Calculated properties

Within r²SCAN, orthorhombic Ho3In5 intermetallic in Cmcm is found to have a mean atomic volume of 25.3 Å³/atom. cubic Sc2TcAl intermetallic in Fm-3m was studied in r²SCAN, where its mean atomic volume equals 18.0 Å³/atom. Zr2NbIn in P4/mmm was studied in r²SCAN+rVV10, where its mean atomic volume equals 21.1 Å³/atom. Within r²SCAN+rVV10, tetragonal sodium zinc indium telluride NaZn2InTe4 in I-42m is found to have a mean atomic volume of 32.4 Å³/atom. Within r²SCAN+rVV10, orthorhombic NaOH·2H2O in Pmm2 is found to have a mean atomic volume of 7.7 Å³/atom. tetragonal cesium palladium hydride Cs2PdH4 in P4_2/mnm was studied in r²SCAN+rVV10, where its mean atomic volume equals 23.6 Å³/atom. Rb3NaF4 in R-3m was studied in r²SCAN, where its mean atomic volume equals 19.5 Å³/atom. Within r²SCAN, monoclinic cesium potassium lanthanum oxide CsKLa2O4 in Pm is found to have a mean atomic volume of 20.2 Å³/atom. Within r²SCAN+rVV10, orthorhombic strontium magnesium phosphide Sr2MgP2 in Ibam is found to have a mean atomic volume of 26.3 Å³/atom. tetragonal calcium titanium nitride CaTiN2 in P4/nmm was studied in HSE, where its mean atomic volume equals 13.4 Å³/atom. Experimentally, CaTiN2 (Pmmn) has a volume of 13.41 Å³/atom (293 K, diffraction). Within r²SCAN+rVV10, Nb4MoSb2Te2 in C2/m is found to have a mean atomic volume of 21.3 Å³/atom. cubic Sr3KSiCl3 in Pm-3m was studied in r²SCAN+rVV10, where its mean atomic volume equals 30.0 Å³/atom. Within r²SCAN+rVV10, tetragonal lithium bismuth indium selenide Li2BiInSe4 in I-4m2 is found to have a mean atomic volume of 22.8 Å³/atom. Within r²SCAN, monoclinic niobium tungsten oxide Nb2WO8 in Cm (spin polarization neglected) is found to have a mean atomic volume of 14.2 Å³/atom. Within r²SCAN, orthorhombic Th2CN4 in Cmce is found to have a mean atomic volume of 14.7 Å³/atom. rhombohedral dibismuth tritelluride in R3m was studied in HSE06+D3, where its mean atomic volume equals 32.8 Å³/atom. Experiment gives Bi2Te3 (R-3m) a volume of 33.87 Å³/atom (diffraction). Within r²SCAN, monoclinic Rb3GeO3 in C2/m is found to have a mean atomic volume of 20.7 Å³/atom. Within r²SCAN+rVV10, orthorhombic thallium lead bromide TlPbBr3 in Cmcm is found to have a mean atomic volume of 33.9 Å³/atom. Within r²SCAN, BaHgGe in P-6m2 is found to have a mean atomic volume of 30.6 Å³/atom. trigonal HgSrSbH in P3m1 was studied in r²SCAN, where its mean atomic volume equals 24.0 Å³/atom. Within r²SCAN, orthorhombic cesium lutetium scandium oxide Cs3LuSc2O6 in Pna2_1 is found to have a mean atomic volume of 21.7 Å³/atom. monoclinic AlSrSiN3 in Cc was studied in r²SCAN, where its mean atomic volume equals 12.2 Å³/atom. Within r²SCAN, tetragonal sodium magnesium nickel arsenide Na2MgNiAs2 in P4/nmm is found to have a mean atomic volume of 20.3 Å³/atom. o-hafnium(IV) oxide in Pca2_1 was studied in HSE, where its mean atomic volume equals 11.1 Å³/atom. When HfO2 (P21/c) is measured, the volume is 11.53 Å³/atom (diffraction).